First-principles data

WC run on bct Si [I4/mmm], +0.75% uniaxial strain along [001] finished: volume = 21.6 Å³/atom; vs experiment: unstrained Si (Fd-3m): volume = 20.02 Å³/atom (diffraction)
r²SCAN+rVV10 run on TiZrPbSe6 [R3] finished: volume = 25.1 Å³/atom
Hartree-Fock+SOC run on TaP [I4_1md] finished: volume = 16.4 Å³/atom
TM run on Ta2GaC [R-3m] finished: volume = 14.2 Å³/atom
HSEsol run on RaMgPH [P3m1], +1% biaxial strain in the (0001) plane finished: volume = 22.1 Å³/atom
r2SCAN run on CaAgO2 [C2/m] finished: volume = 13.4 Å³/atom
MACE-MPA-0 (machine-learned potential) run on Cu2GaIn3 [P-4m2] finished: volume = 20.7 Å³/atom
AM05 run on Sr2NbO4 [I4/mmm], at 5 GPa finished: volume = 14.2 Å³/atom
r2SCAN run on Ti2Ag3 [C2/m] finished: volume = 17.2 Å³/atom
r2SCAN run on YCuSnS3 [Ama2] finished: volume = 22.1 Å³/atom
HSE06 run on LaZrAu2Ge2 [P-3m1] finished: volume = 21.1 Å³/atom
MACE-MPA-0 (machine-learned potential) run on CaY2Pt3 [P4/mmm] finished: volume = 21.6 Å³/atom
PET-OMAD-S (machine-learned potential) run on VGeSb [I4mm] finished: volume = 16.8 Å³/atom
HSE06 run on Ba2CaTaSe6 [C2/m] finished: volume = 29.1 Å³/atom
PET-OMat-S (machine-learned potential) run on HgZn4Te5 [R3m] finished: volume = 31.0 Å³/atom
r2SCAN run on In3SbTe2 [P-3m1] finished: volume = 29.4 Å³/atom
PET-MAD-S 1.6 (machine-learned potential) run on K2TeBr4I2 [I4/m], -1.5% biaxial strain in the (001) plane finished: volume = 36.4 Å³/atom
r²SCANh run on Sn5C4Ge [I-4] finished: volume = 17.9 Å³/atom
PBEsol run on V8Ir [I4/mmm] finished: volume = 13.0 Å³/atom
PBEsol run on LiMgZn3Al [R3m] finished: volume = 16.0 Å³/atom
HSE06 run on Sr2FeO2F2 [I4/mmm], -2.4% uniaxial strain along [110] finished: volume = 14.7 Å³/atom
MACE-MPA-0 (machine-learned potential) run on Ti2AlSb3 [P-4m2] finished: volume = 20.5 Å³/atom
HSE06 run on HgPbSe2 [P-4m2], +1% biaxial strain in the (110) plane finished: volume = 34.7 Å³/atom
vdW-DF3-opt1 run on TaNbSi [Fmmm] finished: volume = 16.0 Å³/atom